PBEsol+DMFT at 600 K with a fixed double counting, paramagnetic run on Ca₂MnAl₃ in No. 212 finished: paramagnetic DMFT band gap = 0.0 eV, maximum DMFT instantaneous local moment √⟨m_z²⟩ = 3.46 μB, largest long-time local moment (z component, paramagnetic DMFT) = 3.30 μB
r²SCAN run on Cr2C in P-3m1 finished: volumetric mass density = 6.35 g/cm3, energy relative to the most stable decomposition products = 82 meV per atom, E_coh = 4.78 eV/atom, DOS at the Fermi level = 0.71 per eV per atom
HSE06 run on GaVO₄ in No. 152 finished: calculated bandgap = 5.39 eV
DD-r2SCANH with spin-orbit coupling run on Cu3VO4 in I-42m finished: calculated bandgap = 1.30 eV [measured: optical gap = 1.17 eV (roughly, at an unstated temperature, by diffuse reflectance, on a powder)]